Computed values

compound & space group & system & method & result & expt. \\
\hline
tetragonal NdMn$_{2}$Si$_{2}$ & #139 & -2% uniaxial deformation along [001] & DFT (r2SCAN) & mean density of states in a window of roughly ±0.2 eV centred on E$_{F}$ 0.628 states/eV per atom; spin polarisation near the Fermi level -32.61 %; largest local spin magnetic moment μ$_{spin}$ 2.671 μB & unstrained NdMn2Si2 (I4/mmm): ordered moment = 2.83 μB (for Nd, 1.6 K, neutron diffraction) \\
Fe4Co3Ni & P4/mmm & +3.38% shear strain between [100] and [001] & DFT-PBEsol & mean density of states in a window of roughly ±0.2 eV centred on E$_{F}$ 0.952 states/eV per atom; spin polarisation near the Fermi level -69.08 %; largest local spin magnetic moment μ$_{spin}$ 2.759 μB; strain energy per atom 5.465 meV per atom; τ 4.646 GPa & - \\
trigonal W$_{2}$N & #162 & ε$_{biax}$ = -2% in the (0001) plane & optB88-vdW & mean density of states in a window of roughly ±0.2 eV centred on E$_{F}$ 0.695 states/eV per atom; average of the two in-plane principal stresses (tension taken as positive) -1.312 GPa & - \\
tetragonal LaNi$_{2}$B$_{2}$C & #139 & - & r2SCAN+rVV10 & mean density of states in a window of roughly ±0.2 eV centred on E$_{F}$ 0.348 states/eV per atom & - \\